* FeIrAl2 in Fm-3m, (110) surface, 8.3 Å film: vdW-DF-cx net spin moment 0.32 Bohr magnetons per atom
* HfSnO₄ (hafnium tin oxide) in Cmmm, orthorhombic, (100) surface plane, 13.6 Å thick: PBEsol E_vac − E_VBM 7.53 eV
* WVSe₃S, isolated sheet: r2SCAN (remark: doubtful) electron work function 5.43 eV
* cubic Ag2O in Pn-3m, N substituting for O, 1 in 8: r2SCAN calculated largest gap near EF 0.202 eV, calculated energy separation between the highest filled and lowest empty states 0.000 eV; vs lab value: undoped Ag2O (Pn-3m): band gap = 1.2 eV
* TiS2 in P-3m1, sheet, 2 layers: PBE+D3(BJ) average nearest-neighbour interatomic distance 2.413 Å, thickness between the outermost atoms 8.457 Å, average layer-to-layer distance 5.584 Å
* Sc2CdS4 in I41/amd, Zn substituting for Cd, 1 in 4: PBEsol substitution energy E_sub -0.19 eV
* Al₂PAs (112̄0) in R3m, rhombohedral, 9.9 Å thick: PBE+D3(BJ) calculated bandgap energy 0.84 eV
* gadolinium vanadate (GdVO₄) in I4₁/amd, tetragonal, (110) surface plane, 5.1 Å thick: LAK electron affinity χ 4.32 eV
* MoSTe in Cm, monoclinic, isolated sheet, 1 monolayer: LDA (remark: doubtful) electron affinity χ 3.84 eV
* HgCd3S3Se in P3m1: HSE06 calculated largest gap near EF 1.310 eV, calculated energy separation between the highest filled and lowest empty states 1.310 eV
* InGaN₂ (indium gallium nitride) in R3m, rhombohedral: PBEsol mean atomic volume 13.4 Å³/atom
* Al₂CS (112̄0) in R3m, rhombohedral, 6.9 Å thick: PET-OMAD-S (machine-learned potential) surface energy per unit area 1.26 J/m^2
* IrAl₃ intermetallic in C2/m, monoclinic, (010) surface plane, 8.7 Å thick: LDA (remark: doubtful: it includes the strain energy of another functional's geometry) surface energy per unit area 1.89 J/m^2
* Al₁₃Os₄ intermetallic in P1̄, triclinic, Sn incorporated on the Al sublattice (Sn_Al) (site 7 of 7), substituted fraction x = 1/26: r²SCAN+rVV10 (remark: doubtful: it includes the strain energy of another functional's geometry) substitution energy E_sub 1.80 eV
* beta-gallium oxide (100), 12.1 Å thick: MACE-MPA-0+D3(BJ) (machine-learned potential) surface energy per unit area 0.73 J/m^2
* RhCo intermetallic in C2/m, monoclinic: SevenNet-0 (machine-learned potential) (remark: without LO-TO splitting) top zone-centre optical mode 265 cm^-1
* Hf2TiNbN4 in Pmn21: PBE lattice parameter a 3.062 Å, cell length b 10.82 Å, unit-cell parameter c 5.294 Å
* CaHgGeSe₃ in P6̄, hexagonal, In incorporated on the Ge sublattice (In_Ge), substituted fraction x = 1/6: r2SCAN lattice parameter a 7.102 Å, unit-cell parameter c 4.287 Å, ⟨dNN⟩ (dopant site, 3-fold coordination) 2.499 Å, relative change in mean atomic volume -0.933 %
* omega-Zr in P6/mmm: LDA lattice parameter a 4.920 Å, unit-cell parameter c 3.085 Å; vs lab value: a = 5.036, c = 3.109 Å (ω, 298 K, metastable, recovered from high pressure)
* calcium hydride chloride (CaHCl) in P6₃/mmc, hexagonal, Te incorporated on the Cl sublattice (Te_Cl), substituted fraction x = 1/8: PBE total spin moment per cell 0.926 Bohr magnetons, highest spin moment of any atom 0.307 Bohr magnetons
* PdInSn₂ intermetallic in P3̄m1, trigonal, (112̄0) surface plane, 6.7 Å thick: PBEsol average nearest-neighbour interatomic distance 2.725 Å, extent of the slab's atomic coordinates along the surface normal 4.641 Å, shortest nearest-neighbor distance 2.681 Å
* Cs4SnGeCl12 in R-3m: r2SCAN lattice parameter a 7.366 Å, unit-cell parameter c 36.03 Å, D_calc 3.378 g/cm^3, average nearest-neighbour interatomic distance 2.671 Å, average distance from Cl to the nearest atom 2.386 Å
* CsNiCl3-type cesium cadmium bromide, In incorporated on the Cd sublattice (In_Cd), substituted fraction x = 1/6: SevenNet-l3i5 (machine-learned potential) substitution energy E_sub 0.08 eV
* Cd₃Se₂Te (112̄0) in P3m1, trigonal, 8.8 Å thick: PBE electron affinity χ 4.09 eV
* Ga₂NAs, thin film exposing the (112̄0) face, thickness: approx. 7 Å, indexing: ordered cell, substitution: Sb for outermost As: PBEsol electron affinity χ 4.18 eV
* MgZnTe₂ (magnesium zinc telluride) in P3m1, trigonal, (112̄0) surface plane, 8.9 Å thick: HSE06@PBE E_vac − E_VBM 6.10 eV
* CuPt-ordered Ga₂PAs in R3m, rhombohedral, neutral antisite Ga on the As sublattice (Ga_As), 28-atom host supercell, chemical potentials taken from the elemental phases: PBE E_f 2.12 eV
* Ag2BrI in C2/m: PBE calculated direct gap Eg,dir 0.862 eV
* LiInO2 in I41/amd, (110) surface, 6.1 Å film: HSE06@PBE calculated bandgap energy 3.12 eV; vs lab value: LiInO2 (I41/amd): optical gap = 4.0 eV (from a Tauc plot, at an unstated temperature, by diffuse reflectance, on a powder)
* Sn₂SO, isolated sheet: r²SCAN+rVV10 (remark: doubtful: it includes the strain energy of another functional's geometry) mixing enthalpy ΔH_mix with respect to SnO and SnS in the same 2D structure 120.2 meV atom⁻¹
* magnesium germanium nitride (MgGeN₂) in R3̄m, rhombohedral, (112̄0) surface plane, 8.9 Å thick: HSE06@PBE E_vac − E_VBM 5.25 eV
* 2H ε-gallium selenide, isolated sheet, 4-layer: HSE06@PBE calculated bandgap energy 1.81 eV; vs lab value: GaSe (monolayer, P-6m2): band gap = 3.5 eV (monolayer, film, scanning tunnelling spectroscopy)